Hf4S3Se5 in P3m1, P substitutional on Se (site 4 of 5), substitution level 1/20 by PET-OMat-S+D3(BJ) (machine-learned potential) -> energy of substitution 1.89 eV
SnTiS4 in P3m1, neutral Sn vacancy (site 1 of 2), supercell of 36 atoms by rev-vdW-DF2 (remark: doubtful: the moment doesn't fit the electron count, so bands are partly filled on this k-mesh) -> calculated ε(lowest unoccupied) − ε(highest occupied) 0.000 eV
MoHfGe in Pnma, (001) facet, 16.5 Å slab by DFT-r2SCAN -> density of states within about 0.2 eV of the Fermi energy 0.505 states/eV per atom
MnFeB2 in Amm2, (010) surface, 5.8 Å film by DFT-HSE06 -> work function 4.08 eV
Co4Fe4SiGe3 in Pm by DFT-r2SCAN -> net magnetization 1.23 μB per atom
Ga2Zn2LaCa2 in R-3m, (11-20) facet, 6.6 Å slab by DFT-HSE06 (remark: doubtful: it includes the strain energy of another functional's geometry) -> γ_surf 0.98 J/m2
Ta2CrS5Se in Cm, Bi substituting for Se, 1 in 4 by HISS -> total spin magnetic moment of the cell 8.998 μ_B, max. atomic spin moment ms 2.984 μ_B
HfSc2SiO7 in Cm, neutral O vacancy (site 2 of 5), supercell of 44 atoms by DFT-PBEsol -> calculated largest energy gap near the Fermi level 2.905 eV, calculated ε(lowest unoccupied) − ε(highest occupied) 1.477 eV
GaKH2 in Cmcm, (001) facet, 18.0 Å slab by r2SCAN+D3(BJ)-ATM+SOC (remark: doubtful: it includes the strain energy of another functional's geometry) -> γ_surf 0.72 J/m2
SnInSr2 in P21/m, Ca substitutional on Sr (next to 4 In and 3 Sn), substitution level 1/16 by DFT-r2SCAN -> density of states within about 0.4 eV of the Fermi energy 0.483 states/eV per atom
trigonal BaSi2 by OFR2 (remark: doubtful: it includes the strain energy of another functional's geometry) -> E_form -0.43 eV atom⁻¹ [measured: BaSi2 (Pnma): formation enthalpy = -140 kJ/mol (powder, Knudsen effusion vapour pressures)]
SnCo4Sb12 in Im-3, neutral Sb antisite on the Co site, supercell of 34 atoms by DFT-PBEsol -> density of states within about 0.4 eV of the Fermi energy 0.445 states/eV per atom
La2Si2O7 in P1, P substitutional on O (site 1 of 14), substitution level 1/28 by DFT-PBEsol -> total spin magnetic moment of the cell 1 μ_B, max. atomic spin moment ms 0.357 μ_B
ZnMgSr2, thin (110)-oriented layer, ca. 8 Å thick, outermost magnesium exchanged for indium by DFT-PBEsol (remark: doubtful) -> density of states within about 0.2 eV of the Fermi energy 1.033 states/eV per atom
MgH2OCl2 in Pnma, (001) surface, 16.9 Å film by DFT-PBEsol -> γ_surf 0.91 J/m2
CuHf2Ge in P21/m, (001) facet, 14.0 Å slab by DFT-HSE06 -> work function 3.41 eV
In2Al6AsSb7 in P3m1, Pb substituting for In (next to 3 As and 1 Sb), 1 in 6 by DFT-r2SCAN -> energy of substitution 1.16 eV
ZnIr4La2Ge3 in P-4m2, Ga substitutional on Zn, substitution level 1/4 by DFT-HSE06 -> energy of substitution -0.57 eV
SnTi2Ca2O8 in C2/m, (110) facet, 15.8 Å slab by vdW-DF2 -> E_vac − E_VBM 6.56 eV
SnLaSe in I4/mmm, (100) facet, 4.2 Å slab by r2SCAN+SOC -> work function 4.61 eV
AgP2VS6 in P2/c, isolated sheet, layer count 2 by r2SCAN+D3(BJ) (remark: not the ground state) -> max. atomic spin moment ms 1.900 μ_B
Nb2Ti3 in I4/mmm, (001) facet, 14.5 Å slab by DFT-HSE06 -> density of states within about 0.2 eV of the Fermi energy 1.418 states/eV per atom
IrRuLaP2 in P4/nmm, (100) facet, 6.3 Å slab by DFT-PBEsol -> density of states within about 0.2 eV of the Fermi energy 0.846 states/eV per atom
InGaAl4P6 in P3m1 by DFT-r2SCAN -> cell length a 3.919 Å, unit-cell edge length c 19.24 Å
Zr4GeC2As in P-6m2 by DFT-PBEsol (remark: without LO-TO splitting) -> top zone-centre optical mode 545 cm^-1
InPt8Ca3 in R3m, Sn substitutional on In, substitution level 1/4 by BEEF-vdW -> density of states within about 0.4 eV of the Fermi energy 0.487 states/eV per atom
Sr4Li4As3P in Pm by DFT-PBEsol -> conduction-band effective mass 0.48 m_e
Al2Ru in I4/mmm, Be substitutional on Al, substitution level 1/18 by DFT-r2SCAN -> cell length a 3.108 Å, unit-cell edge length c 8.410 Å, average distance from the dopant site to its 14 nearest neighbors 2.762 Å, change in cell volume per atom -1.320 %
CoNbGe in F-43m by DFT-PBEsol -> B0 198 GPa
Pt2SSe3, In substitutional on Pt (next to 6 Se) in a sheet, substitution level 1/12 by DFT-PBEsol (remark: doubtful) -> work function 5.86 eV
Ta5Te2 in I4/mmm by r2SCAN+D3(BJ)-ATM -> volume 21.2 Å³ per atom
Sr3Ba3As4P2 in P-62m, neutral interstitial Cu atom, 36-atom cell, chemical potentials of the pure elements by r2SCAN+D4+SOC (remark: doubtful: it includes the strain energy of another functional's geometry) -> formation energy E_f 1.92 eV